Computed values

According to HSEsol, stibnite Sb2S3 has a calculated minimum vertical gap between the valence and conduction bands of 1.90 eV, a calculated band-gap energy (incl. SOC) of 1.71 eV, a ρ of 4.66 g cm⁻³ and an energy above the convex hull of competing phases of -66 meV/atom. Measurements on it find a smallest direct gap of 1.72 eV (single crystal, direct, optical absorption), a band gap of 1.72 eV (stibnite) and a density of 4.63 g/cm³ (stibnite, calculated from X-ray cell).

At the r2SCAN level, KHSO4 (No. 76) shows a calculated minimum vertical gap between the valence and conduction bands of 6.18 eV.

According to HSE06, SrCeN2 (No. 47) has a calculated minimum vertical gap between the valence and conduction bands of 0.98 eV.

At the HSE06 level, ordered Cs0.5Na0.5I0.5Br0.5 (No. 129) shows a calculated minimum vertical gap between the valence and conduction bands of 4.77 eV, a ρ of 3.47 g cm⁻³ and an energy above the convex hull of competing phases of 35 meV/atom.

According to HSE06, aragonite-type PbCO3 has a calculated minimum vertical gap between the valence and conduction bands of 4.72 eV. Measurements on it find a band gap of 4.4 eV.

At the r2SCAN level, Ba2B6O11 (Pnn2) shows a calculated minimum vertical gap between the valence and conduction bands of 5.08 eV.

According to HSE06, KMnP (No. 129) has a calculated minimum vertical gap between the valence and conduction bands of 2.08 eV.

At the HSE06 level, SrCuScSe3 (No. 63) shows a calculated minimum vertical gap between the valence and conduction bands of 1.81 eV.

According to HSE06, Si2P2Se (No. 36) has a calculated minimum vertical gap between the valence and conduction bands of 2.36 eV.

At the HSE06 level, KNa2CuO2 (No. 107) shows a calculated minimum vertical gap between the valence and conduction bands of 3.72 eV.

At the r²SCAN+rVV10 level, AgSrScSe3 (No. 63) shows a calculated minimum vertical gap between the valence and conduction bands of 1.41 eV.

At the HSE06 level, Li2O2 (No. 136) shows a calculated minimum vertical gap between the valence and conduction bands of 5.82 eV. In experiments on Li2O2 (P63/mmc), the optical gap is 3.0 eV (powder, 295 K, UV/Vis diffuse reflectance).

According to HSE06, Cu2S (No. 129) has a calculated minimum vertical gap between the valence and conduction bands of 1.25 eV. In experiments on Cu2S (monoclinic low chalcocite, P21/c), the smallest direct gap is 1.47 eV (nanostructure, film, UV-visible reflectance).

According to r2SCAN, GdPtSb (F-43m) has a calculated minimum vertical gap between the valence and conduction bands of 0.38 eV.

At the HSE06 level, KCu2TaSe4 (No. 40) shows a calculated minimum vertical gap between the valence and conduction bands of 2.62 eV, a ρ of 5.05 g cm⁻³ and an energy above the convex hull of competing phases of 3 meV/atom.

According to HSE06, CuAlSiSe4 (No. 82) has a calculated minimum vertical gap between the valence and conduction bands of 2.25 eV.

According to HSE06, RbGe3AsS5 (No. 9) has a calculated minimum vertical gap between the valence and conduction bands of 2.17 eV.

At the HSE06 level, Rb2Ag2SiTe4 (No. 13) shows a calculated minimum vertical gap between the valence and conduction bands of 2.09 eV.

According to HSE06, Be(H2PO2)2 (I-42d) has a calculated minimum vertical gap between the valence and conduction bands of 7.16 eV.

According to HSE06, HgBr2 (No. 62) has a calculated minimum vertical gap between the valence and conduction bands of 3.28 eV. Measurements on HgBr2 (Cmc21) find a band gap of 3.6 eV (diffuse reflectance).

According to HSE06, Ba2LuNbO6 (No. 225) has a calculated minimum vertical gap between the valence and conduction bands of 4.59 eV and a ρ of 7.22 g cm⁻³.

According to HSE06, Mg3ScBN4 (No. 63) has a calculated minimum vertical gap between the valence and conduction bands of 1.35 eV.

At the HSE06+D3 level, Sr(IO3)2 (No. 148) shows a calculated minimum vertical gap between the valence and conduction bands of 5.87 eV and a ρ of 4.93 g cm⁻³. In experiments on Sr(IO3)2 (P-1), the density is 5.045 g/cm³ (288 K).

According to HSE06, Na3AlF6 (No. 146) has a calculated minimum vertical gap between the valence and conduction bands of 9.22 eV.